With AM05, we obtain for L21 GaVNi₂ a net moment of 0.00 μB per atom. With PBE, we obtain for L12 PtFe₃ (No. 221) a volume of 13.1 Å³ per atom. In experiments on PtFe3 (Pm-3m), the volume is 12.97 Å³/atom (diffraction). With r²SCAN+D4, we obtain for gadolinium aluminate perovskite (No. 62) an energy of formation of -3.64 eV per atom. Experimentally, GdAlO3 (Pnma) has a formation enthalpy of -1785 kJ/mol (perovskite, 298 K). Calculations on tetragonal red lead (at the r2SCAN geometry) with r²SCAN0 yield a calculated band gap of 3.01 eV. Measurements on it find a band gap of 2.14 eV (red lead).